{"formula": "GeSeTe", "sg": "I212121", "xc": "PBEsol", "remark": "doubtful: it relaxed to a cell whose proportions differ from the given one's by over 8%", "volume [Å³ per atom]": 30}
{"formula": "Hf3WS6Se2", "sg": "C2/m", "xc": "r2SCAN+rVV10", "volume [Å³ per atom]": 22}
{"formula": "ordered ScNbFeSi0.5Ge1.5", "sg": "No. 8", "case": "biaxially strained by +1.5% in the (100) plane", "xc": "r2SCAN", "volume [Å³ per atom]": 16}
{"formula": "Cu2HgSnTe4", "sg": "I-42m", "xc": "optPBE-vdW", "volume [Å³ per atom]": 32}
{"formula": "hafnium manganese rhodium germanide HfMnRhGe", "sg": "No. 216", "xc": "PET-OMat-S+D3(BJ) (machine-learned potential)", "volume [Å³ per atom]": 14}
{"formula": "lanthanum yttrium scandium oxide LaYSc2O6", "sg": "No. 123", "xc": "mBEEF", "volume [Å³ per atom]": 13}
{"formula": "Pb2Zn5S5Se2", "sg": "R3m", "xc": "PBEsol", "volume [Å³ per atom]": 24}
{"formula": "TiNi3", "sg": "Fm-3m", "experiment": "TiNi3 (P63/mmc): volume = 11.67 Å³/atom (diffraction)", "xc": "r2SCAN", "volume [Å³ per atom]": 12}
{"formula": "calcium gallium oxide Ca3Ga2O6", "sg": "No. 139", "xc": "PBEsol", "volume [Å³ per atom]": 12}
{"formula": "Mo2W7", "sg": "P-3m1", "xc": "PBEsol", "volume [Å³ per atom]": 16}
{"formula": "intermetallic CuAuIn3", "sg": "No. 10", "xc": "PBEsol", "volume [Å³ per atom]": 21}
{"formula": "intermetallic CaPdCuGa2", "sg": "No. 119", "case": "P = 2.5 GPa", "xc": "MACE-MPA-0 (machine-learned potential)", "volume [Å³ per atom]": 18}